Calculated properties

PBE predicts that Nb₄AlC₃ (P6₃/mmc) (at 8 GPa) has a mean atomic volume of 12.6 A^3/atom. PET-OMat-S (machine-learned potential) gives GeSi₂N₄ (Pm) a mean atomic volume of 11.3 A^3/atom. PBEsol gives HfTa₂Nb₂N₅ (I4mm) (-1.6% biaxial strain in the (001) plane) a mean atomic volume of 10.4 A^3/atom. PBE+D3(BJ) predicts that Lu₂Bi₂AsCl (P3m1) (at 4 GPa) has a mean atomic volume of 25.1 A^3/atom. PBEsol gives CuCoS₂ (R-3m) a mean atomic volume of 13.1 A^3/atom. PBEsol gives TiMoSi (F-43m) a mean atomic volume of 17.2 A^3/atom. PBEsol predicts that TiVO₄ (Pc) (-0.75% uniaxial strain along [010]) has a mean atomic volume of 10.0 A^3/atom. PET-OMat-S (machine-learned potential) gives ScTiAl₂O₆ (P-3m1) a mean atomic volume of 10.4 A^3/atom. PBE gives BaSrFeBiO₆ (F-43m) (remark: not the ground state) a mean atomic volume of 14.6 A^3/atom. PBE gives ordered Sn₀.₇₅Ge₀.₂₅O₂ (Immm) a mean atomic volume of 11.9 A^3/atom. As measured, Sr2OI2 (Ibam) has a volume of 31.09 Å³/atom (173 K, diffraction). PBE predicts that Sr₂OI₂ (Cmmm) has a mean atomic volume of 31.8 A^3/atom. MACE-MPA-0 (machine-learned potential) predicts that Pb₅C₃Ge₂ (R3m) has a mean atomic volume of 22.3 A^3/atom. PBEsol+D3(BJ) predicts that InGaSb2 (P3m1) has a mean atomic volume of 31.0 A^3/atom. PBE gives PbSbAsO6 (P312) (+2% biaxial strain in the (0001) plane) a mean atomic volume of 14.6 A^3/atom. In experiments on Sn (Fd-3m), the volume is 34.19 Å³/atom (diffraction). PBE predicts that α-Sn (Fd-3m) has a mean atomic volume of 36.8 A^3/atom. GFN1-xTB (tight binding) predicts that ordered In₀.₅Ga₀.₅N (P3m1) has a mean atomic volume of 15.0 A^3/atom. PBEsol gives CdHgSn2S4 (P3m1) a mean atomic volume of 25.6 A^3/atom. PBEsol predicts that Ag₂Co₇Sn₃ (P3m1) has a mean atomic volume of 13.9 A^3/atom. PBE gives Ti₇C₂N₅ (C2/m) (C2/m order with 52% unlike pairs) a mean atomic volume of 9.7 A^3/atom. Measurements on unstrained WSe2 (P63/mmc) find a volume of 20.26 Å³/atom (diffraction). CHGNet 0.3.0+D3(BJ) (machine-learned potential) gives 2H-WSe2 (P63/mmc) (+1% uniaxial strain along [11-20]) a mean atomic volume of 20.1 A^3/atom. rev-vdW-DF2 gives PHF₂ (P2₁2₁2₁) (-2% biaxial strain in the (001) plane) a mean atomic volume of 12.9 A^3/atom. PBEsol gives Li₂TaNbO₆ (R3) (+3.6% uniaxial strain along [0001]) a mean atomic volume of 10.7 A^3/atom. As measured, Ti (P63/mmc) has a volume of 17.66 Å³/atom (diffraction). r2SCAN gives face-centered cubic Ti a mean atomic volume of 17.4 A^3/atom. PET-OMat-S (machine-learned potential) predicts that InGa₅N₆ (R3) has a mean atomic volume of 12.4 A^3/atom. PBEsol gives NaNbN₂ (R-3m) a mean atomic volume of 11.8 A^3/atom. SevenNet-l3i5 (machine-learned potential) predicts that BaPbTi₂O₆ (Cm) has a mean atomic volume of 13.3 A^3/atom. In experiments on unstrained HfO2 (P21/c), the volume is 11.53 Å³/atom (diffraction). CHGNet 0.3.0 (machine-learned potential) gives HfO2 (Pca21) (+1.5% biaxial strain in the (001) plane) a mean atomic volume of 11.6 A^3/atom. LDA predicts that Cu₂InGaTe₄ (I-4) has a mean atomic volume of 27.8 A^3/atom. As measured, AgO (C2/c) has a volume of 13.31 Å³/atom (diffraction). r2SCAN predicts that AgO (P4₂/mmc) has a mean atomic volume of 14.5 A^3/atom. PBE gives DyFe6Sn4Ge2 (P6/mmm) a mean atomic volume of 16.3 A^3/atom. AM05 predicts that Hf3VWC5 (R3m) has a mean atomic volume of 11.0 A^3/atom. Experiment gives RhSn (P213) a volume of 16.90 Å³/atom (diffraction). r2SCAN gives RhSn (P6₃/mmc) a mean atomic volume of 19.0 A^3/atom.